Al3 In2 N8 Y3 (Cm), -1.6% (001) biaxial strain
functional: SevenNet-0 (machine-learned potential)
volume: 12.2 Å³/atom

γ-TiCu (P4/nmm)
functional: EAM (force field)
volume: 14.8 Å³/atom
observed: volume = 14.22 Å³/atom (diffraction)

O6 Sn1 Sr2 Ti1 (I4/m)
functional: PBE
volume: 13.0 Å³/atom

zinc-blende ZnS (F-43m), +3% biaxial strain in the (001) plane
functional: BLYP
volume: 21.9 Å³/atom
observed: unstrained ZnS (F-43m): volume = 19.09 Å³/atom (diffraction)

Co11 Ge5 Mn2 V2 (R3̄m)
functional: PBE
volume: 11.8 Å³/atom

Cl3 La2 N1 (Ibam), -0.5% (001) biaxial strain
functional: PBE
volume: 25.1 Å³/atom

Bi5FeTi3O15 (Cm)
functional: PBE+U
volume: 13.6 Å³/atom

Si5C2Ge2Sn (R3m)
functional: PBEsol
volume: 17.1 Å³/atom

In1 N2 Y1 (P4/mmm)
functional: PBEsol
volume: 13.6 Å³/atom

InCu7O4 (C2/m), +1.2% biaxial strain in the (001) plane
functional: optB88-vdW
volume: 14.7 Å³/atom

O2 Si1 (P6₂22)
functional: rev-vdW-DF2
volume: 13.8 Å³/atom
observed: volume = 13.23 Å³/atom (diffraction)

In2 N4 Sc1 Y1 (Cm), -2% (100) biaxial strain
functional: PBE
volume: 12.7 Å³/atom

Hg1 Se1 Te3 Zn3 (P3m1), at p = 3 GPa
functional: PET-OMat-S (machine-learned potential)
volume: 28.0 Å³/atom

Al1 Ni1 O6 Y2 (P4/mmm), at p = 4.5 GPa
functional: PBE
volume: 10.2 Å³/atom

AgCuNiSn (F-43m)
functional: PBEsol
volume: 14.8 Å³/atom

Li2 N1 P1 Zn2 (R3m)
functional: SevenNet-0 (machine-learned potential)
volume: 13.0 Å³/atom

Se1 Te1 Zn2 (P3m1)
functional: Stillinger-Weber (force field)
volume: 25.6 Å³/atom

β-PtO2 (Pnnm), -2.4% biaxial strain in the (001) plane
functional: r²SCAN
volume: 10.5 Å³/atom

C2 Hf1 Si1 (P6₃mc)
functional: PBE
volume: 13.3 Å³/atom

Ge1 Si5 (I4̄m2), -0.5% (110) biaxial strain
functional: PET-MAD-S 1.6 (machine-learned potential)
volume: 20.5 Å³/atom

wurtzite GaP (P63mc)
functional: PBE+D4
volume: 20.0 Å³/atom
observed: GaP (F-43m): volume = 20.24 Å³/atom (diffraction)

Sn3N4 (P31c)
functional: PET-OMAD-S (machine-learned potential)
volume: 16.9 Å³/atom

Ge1 Si2 (Cm), uniaxial strain ∥ [010]: +1.6%
functional: PBE
volume: 23.5 Å³/atom

Al2 As1 Ga2 P3 (Amm2)
functional: PBE
volume: 21.5 Å³/atom